First-principles data

DFT-LDA run on Ga2S2Te (I4_1md, no. 109), neutral antisite Te on the S sublattice, 30-atom supercell, referenced to the pure elements (remark: doubtful: it includes the strain energy of another functional's geometry) finished: E_form = 1.00 eV
revPBE run on CsRb3(110) slab (Fm-3m, no. 225), t_film = 4.0 Å (remark: doubtful: it includes the strain energy of another functional's geometry) finished: E_surf = 0.06 J/m2
GGA-PBE run on perovskite barium stannate, Ti-for-Sn substitution, 1/8 substitution (remark: doubtful: it includes the strain energy of another functional's geometry) finished: ΔE_sub = -5.26 eV
r2SCAN meta-GGA run on HfCoNiSi2(010) slab (C2/m, no. 12), t_film = 5.5 Å finished: D(E) averaged from about 0.2 eV below to about 0.2 eV above E_F = 0.829 states/eV per atom
PET-MAD-S 1.6 (machine-learned potential) run on ZrTaAlC (P-3m1), neutral Zr vacancy, 32-atom cell, from the pure elements finished: E_form = 4.95 eV
GGA-PBE run on K8Se3S (Pm-3m, no. 221) finished: ρ = 2.132 g cm⁻³, average nearest-neighbor distance = 3.296 Å, unit-cell edge length a = 7.681 Å, mean bond length at the Se site for 8-fold coordination = 3.341 Å, mean bond length at the S site for 8-fold coordination = 3.281 Å
PET-MAD-S 1.6 (machine-learned potential) run on SnGeSi14 (Amm2) finished: arithmetic mean of the Voigt and Reuss shear moduli = 50.57 GPa, Hill Young's modulus E_H = 125.7 GPa, Γ-point frequency of the computational cell's topmost phonon branch = 503.0 cm^-1, energy of mixing ΔE_mix (reference states: GeSi7 and SnSi7, both in space group I-42m) = 4.555 meV atom⁻¹
r²SCANh run on RuAl2 (Fddd) finished: computed widest band gap in the vicinity of the Fermi level = 0.625 eV, computed occupied-unoccupied gap = 0.625 eV [experimental value: band gap = 0.3 eV (polycrystal, 95% dense, Arrhenius fit of resistivity above 500 K)]
PBE+D3(BJ) run on Sb6STe8 (P-1, no. 2), neutral Sb-site vacancy (next to 2 S and 4 Te), 30 atoms per supercell finished: mean outward displacement of first-shell atoms from the defect site = 0.015 Å, largest displacement magnitude among host-lattice atoms = 0.275 Å
HSE06@PBE run on NaNbO3 (R3c) finished: computed band gap E_g = 4.57 eV [experimental value: NaNbO3 (Pbcm): band gap = 3.4 eV (approximate typical value)]
GGA-PBEsol run on lithium hexafluorohafnate(10-10) slab (P-31m, no. 162), t_film = 4.3 Å finished: average nearest-neighbor distance = 1.938 Å, geometric slab thickness excluding atomic radii = 2.805 Å, shortest nearest-neighbor distance = 1.899 Å
revPBE run on NiPt(11-20) slab (R-3m, no. 166), t_film = 6.7 Å finished: D(E) averaged from about 0.2 eV below to about 0.2 eV above E_F = 1.603 states/eV per atom, spin polarization near the Fermi level = -65.88 %, largest atomic spin magnetic moment = 0.902 μB
GGA-PBEsol run on MgZn2SeTe2(010) slab (Imm2, no. 44), t_film = 6.4 Å finished: computed band gap E_g = 1.43 eV
GGA-PBEsol run on Cd2PCl (R3m, no. 160), Se-for-Cl substitution, +2.4% biaxial strain in the (0001) plane (indexed on the ordered cell), 1 in 7 finished: unit-cell edge length a = 4.392 Å, ⟨d⟩ from the doped site to its 4 NNs = 2.665 Å
DFT-LDA run on TiMo3C2N2(11-20) slab (P-3m1, no. 164), t_film = 7.1 Å finished: average nearest-neighbor distance = 2.054 Å, geometric slab thickness excluding atomic radii = 5.480 Å, shortest nearest-neighbor distance = 1.984 Å
WC run on Ru2Ir(0001) slab (P-3m1, no. 164), t_film = 6.6 Å (remark: doubtful: it includes the strain energy of another functional's geometry) finished: E_surf = 2.98 J/m2